compound  space group  system  observed  theory  remark  result
Zn3SSeTe  No. 44  -  -  LAK  doubtful: it includes the strain energy of another functional's geometry  E_form -0.8 eV per atom
Ge2SbGaTe5  No. 156  (0001) in-plane biaxial strain of +1.2%  -  rev-vdW-DF2  doubtful  density of electronic states g(E) within roughly 0.2 eV on either side of the Fermi level 0.267 states/eV per atom
matlockite (PbFCl)  -  (100) in-plane biaxial strain of -3%  -  PET-OMAD-S (machine-learned potential)  -  strain energy Es 8.533 meV/atom; half-trace of the in-plane stress tensor (compression negative) -2.360 GPa
MnGaAlS4  -  2D sheet, in-plane uniaxial ε = +4.5%, ⊥ shortest lattice translation, other dimensions kept constant  -  GGA-PBEsol  -  net spin moment 0.6 Bohr magnetons per atom
ordered Ge0.75Si0.25  No. 115  (100) in-plane biaxial strain of -3%  -  Tersoff (force field)  -  strain energy Es 24.19 meV/atom; half-trace of the in-plane stress tensor (compression negative) -6.155 GPa
Rh3Si2  No. 164  -  -  GGA-PBEsol  without LO-TO splitting  top zone-centre optical mode 370 cm⁻¹
In6AlP4As3  No. 160  -  -  GFN1-xTB (tight binding)  without LO-TO splitting  top zone-centre optical mode 372 cm⁻¹
Co3Sn3Si  Cm  -  -  GGA-PBEsol  -  E_form -0.2 eV per atom
As2SeTe2  No. 166  -  -  PET-OMat-S+D3(BJ) (machine-learned potential)  -  min. optical phonon freq. at Γ (imag. as negative) 53.41 cm⁻¹
Ba2TiRuO6  No. 12  -  -  GGA-PBE  -  average distance from the Ti site to its 6 nearest neighbors 2.035 Å
Hf3GeO8  No. 115  lattice parameters set to Hf3ZrO8 values  -  GGA-PBEsol  -  average nearest-neighbor distance ⟨dNN⟩ 2.020 Å; average distance from the Ge site to its 4 nearest neighbors 1.991 Å
tungsten dinitride  No. 187  under uniaxial strain of -1% in the [1-100] direction  -  GGA-PBEsol  without LO-TO splitting  top zone-centre optical mode 1097 cm⁻¹
PdNi3GeSi3  No. 6  -  -  r²SCAN  -  volume per atom 13 Å³ per atom
vanadium trifluoride oxide  No. 76  -  -  SCAN  doubtful: it includes the strain energy of another functional's geometry  E_form -2.8 eV per atom
barium yttrium tantalate  No. 123  under uniaxial strain of +2% in the [110] direction  unstrained Ba2YTaO6 (Fm-3m): band gap 4.6 eV (powder, diffuse reflectance)  HSE06@PBE  -  calculated Eg^dir 4.289 eV
Rb2PdF6  Fm-3m  -3% biaxial strain in the (001) plane, other dimensions held  -  GGA-PBEsol  without LO-TO splitting  top zone-centre optical mode 596 cm⁻¹